Computed values

Compound	Space group	Case	Method	Remark	Result	measured
6H-barium titanate	-	-2% uniaxial strain along [1-100]	HSE06+D3(BJ)-ATM	-	calculated band gap 3.3 eV	unstrained BaTiO3 (tetragonal, P4mm): band gap = 3.3 eV
rhombohedral Ge2C3	R-3m, rhombohedral	-	r²SCAN	doubtful: it includes the strain energy of another functional's geometry	formation energy from the elements 0.8 eV/atom	-
HfV2O6	C222	-1% biaxial strain in the (100) plane	vdW-DF-C09	-	near-Fermi-level density of states (DOS, window half-width ≈ 0.2 eV) 0.256 states/eV per atom; spin polarization near EF 92.41 %; maximum local spin moment 0.917 Bohr magnetons	-
Ge2Bi2Se2Te3	Cm	-	GGA-PBEsol	-	formation energy from the elements -0.2 eV/atom	-
ordered ReO3-type FeZrF6	-	-	GGA-PBEsol	-	near-Fermi-level density of states (DOS, window half-width ≈ 0.2 eV) 0.798 states/eV per atom; spin polarization near EF -100 %; maximum local spin moment 3.692 Bohr magnetons	-
orthorhombic BiTaSe4	Cmmm, orthorhombic	-	GGA-PBEsol	-	calculated band gap 0.0 eV	-
BiSbCl6	-	two-dimensional (2D) nanosheet	GGA-PBEsol	-	valence band maximum below the vacuum level 7.1 eV	-
rhombohedral TlAlSSe	R3m, rhombohedral	+2.25% biaxial strain in the (0001) plane, other dimensions held	GGA-PBEsol	without LO-TO splitting	highest phonon wavenumber at q = 0 (without LO–TO splitting) 344 1/cm	-
hexagonal Mn2BiAs	P-6m2, hexagonal	-	SevenNet-l3i5 (machine-learned potential)	-	c44 48.28 GPa; Hill-averaged Poisson ratio 0.312; longitudinal wave speed cL in a polycrystal 3.489 km s⁻¹; transverse acoustic velocity vT in polycrystalline form 1.822 km s⁻¹; Debye temperature derived from elastic moduli 224.1 K	-
hexagonal TaInSe2	P-6m2, hexagonal	-	PW91	-	V/N 25 Å³/atom	-
CuZnO2	P3m1	-	GGA-PBEsol	-	calculated density 5.829 g/cm³; average nearest-neighbor distance ⟨dNN⟩ 1.936 Å; cell length a 3.176 Å; c-axis lattice parameter 5.248 Å; average distance from the Cu site to its 4 nearest neighbors 1.950 Å	-
triclinic LiBiV4O12	P-1, triclinic	at 5 GPa	r²SCAN	-	harmonic mean of the directional hole effective masses 0.894 m₀	-
rhombohedral C3Si2	R3m, rhombohedral	-3% biaxial strain in the (11-20) plane	GGA-PBEsol	-	V/N 9 Å³/atom	-
hexagonal BaS (barium sulfide)	P63/mmc, hexagonal	+2.4% uniaxial strain along [1-100]	GGA-PBE	without LO-TO splitting	highest phonon wavenumber at q = 0 (without LO–TO splitting) 233 1/cm	unstrained BaS (Fm-3m): highest zone-centre phonon = 150 cm⁻¹ (infrared reflection TO mode)
orthorhombic dinickel germanide	-	-	GGA-PBE	-	near-Fermi-level density of states (DOS, window half-width ≈ 0.4 eV) 0.466 states/eV per atom	-
tetragonal TiO2 (titanium dioxide)	P42/nmc, tetragonal	at 6 GPa	r²SCAN	-	calculated Eg (direct) 2.944 eV	TiO2 (anatase, I41/amd) at ambient pressure: smallest direct gap = 3.5 eV